Simulation summary

GaP (space group P6_3/mmc) was studied in GFN1-xTB (tight binding) (remark: doubtful: it relaxed to a cell whose proportions differ from the given one's by over 8%), where its lowest q = 0 optical phonon frequency ν_opt (minus sign if imaginary) equals -94.80 cm^-1.

Tl2N2O3S3 (space group Pm) was studied in HSE06@PBE, where its theoretical bandgap equals 1.23 eV.

RuPt (space group R-3m) was studied in LDA, where its V/N equals 13.9 Å³/atom.

LaPd5 (space group P6/mmm) was studied in r2SCAN+rVV10, where its electronic density of states near the Fermi level (within about 0.2 eV) equals 0.797 states/eV per atom, its Hill shear modulus equals 49.24 GPa, its aggregate Young's modulus Y (VRH) equals 132.9 GPa, its c11 equals 208.3 GPa, its c12 equals 119.9 GPa and its c13 equals 109.6 GPa.

BaSrV2O7 (space group Immm) was studied in r²SCAN, where its largest local spin magnetic moment μ_spin equals 0.000 μB.

Within LDA, TiO2 (space group Fm-3m) (fixed ZrO2 cell) is found to have an electron band mass of 0.81 m0. When unstrained TiO2 (anatase, I41/amd) is measured, the electron mass is 1 m_e (single crystal).

Within GGA-PBEsol, Sc5In2N7 (space group Immm) is found to have a reciprocal of the direction-averaged inverse hole effective mass of 0.488 m0.

PbGeO2 (space group P4/nmm) was studied in rVV10 (remark: doubtful), where its reciprocal of the direction-averaged inverse hole effective mass equals 1.712 m0.

A free-standing 2D crystal of Hf2PtS5Se (uniaxial ΔL/L_0 = +2% along the in-plane direction orthogonal to a shortest lattice vector) was studied in GGA-PBE, where its in-plane lateral strain equals -0.266 %.

Within GGA-PBE, Pb3Sn2Se2Te3 (space group I4mm) (external pressure of 6 GPa) is found to have a V/N of 28.9 Å³/atom.

HfSiO4 (space group Cmmm) (external pressure of 4.5 GPa) was studied in GGA-PBE, where its average ε_∞ equals 4.181. Measurements on HfSiO4 (phase not stated) at ambient pressure find an electronic permittivity of 3.8.

InNaO (space group P4/mmm) was studied in MACE-MPA-0 (machine-learned potential), where its formation energy equals -1.05 eV/atom.

SnGe2SiO8 (space group P2) was studied in GGA-PBE, where its static dielectric constant equals 15.7.

Within GGA-PBEsol, CaF2 (space group Fm-3m) is found to have a V/N of 13.5 Å³/atom. Experiment gives it a volume of 13.59 Å³/atom (diffraction).

ordered Si0.5Ge0.5 (space group Pmma) (+0.5% isotropic strain within the (001) plane) was studied in GGA-PBE, where its strain energy equals 0.422 meV per atom and its mean in-plane stress (negative in compression) equals 0.715 GPa.

NiAl (space group R-3m) (started as CuPt type) was studied in AM05, where its elastic Debye temperature θ_D equals 503.4 K.

IrCuAl5 (space group Cm) was studied in LAK, where its electronic density of states near the Fermi level (within about 0.2 eV) equals 0.282 states/eV per atom.

CaMgOS (space group R3m) was studied in MACE-MPA-0 (machine-learned potential), where its lowest q = 0 optical phonon frequency ν_opt (minus sign if imaginary) equals 129.4 cm^-1.

ordered Zr0.5Ti0.5Si (space group Pmn2_1) (-0.5% isotropic strain within the (001) plane) was studied in GGA-PBE, where its theoretical bandgap equals 0.00 eV.

Within GGA-PBE, Ag2Cu2Al (space group Immm) (+1.2% isotropic strain within the (100) plane) is found to have an electronic density of states near the Fermi level (within about 0.2 eV) of 0.279 states/eV per atom, a strain energy of 1.682 meV per atom and a mean in-plane stress (negative in compression) of 1.557 GPa.

Within GGA-PBE, FeNiO2 (space group C2/m) is found to have a formation energy of -0.70 eV/atom.

Fe5Co2Ni3 (space group P2/m) was studied in GGA-PBEsol, where its V/N equals 10.8 Å³/atom.

Within GGA-PBE, CaNaO2 (space group P4/mmm) is found to have an electronic density of states near the Fermi level (within about 0.2 eV) of 1.619 states/eV per atom and a ⟨v_F⟩ of 0.975 10⁵ m/s.

Within GGA-PBEsol, LiNbO2 (space group P63/mmc) (-0.5% biaxial strain in the (11-20) plane) is found to have a V/N of 9.3 Å³/atom. When unstrained LiNbO2 (P63/mmc) is measured, the volume is 9.66 Å³/atom (diffraction).

Within EDIP (force field), 14H-SiC (space group P3m1) (-1.5% biaxial strain in the (10-10) plane) is found to have a V/N of 10.2 Å³/atom. Measurements on unstrained SiC (P3m1) find a volume of 10.35 Å³/atom (diffraction).

Hf2ZrCN2 (space group Imm2) was studied in LDA, where its largest Zr–ligand distance in the first coordination shell equals 2.309 Å.

Within GGA-PBE, AgYO2 (space group R-3m) is found to have a formation energy of -2.15 eV/atom.

Within LDA, CoNi3Si8 (space group Pmmm) (-1% biaxial strain in the (001) plane) (remark: doubtful) is found to have an electronic density of states near the Fermi level (within about 0.4 eV) of 0.212 states/eV per atom.

In2GaAlN4 (space group Pm) was studied in MACE-MPA-0 (machine-learned potential), where its formation energy equals -0.40 eV/atom.

CrFe4Sb10 (space group P2/m) was studied in GGA-PBE, where its net magnetic moment μ equals 0.38 μB per atom.

Ta2MoHg (space group Fm-3m) was studied in LDA (remark: without LO-TO splitting), where its top zone-centre optical mode equals 188 cm^-1.

Within GGA-PBEsol, RbCaInP2 (space group P-4m2) (+2.4% biaxial strain in the (001) plane, other dimensions held) is found to have a strain energy of 7.904 meV per atom and a mean in-plane stress (negative in compression) of 1.543 GPa.